Computed values

Compound; Symmetry; Case; measured; Method; Average volume per atom [Å³ per atom]
ReSO6; I4/mmm; at 7.5 GPa; -; DFT (PBEsol); 10.6
TaAlO₄; Cmc2₁; biaxially strained by +0.75% in the (001) plane; unstrained TaAlO4 (C2/m): volume 11.73 Å³/atom (diffraction); DFT (PBEsol); 11.9
TaNb3As2P2; Pmm2; -; -; DFT (PBEsol); 16.3
Sn₂CuAu; C2/m; -1% strain applied along the [001] axis; -; PET-OMAD-S (machine-learned potential); 20.3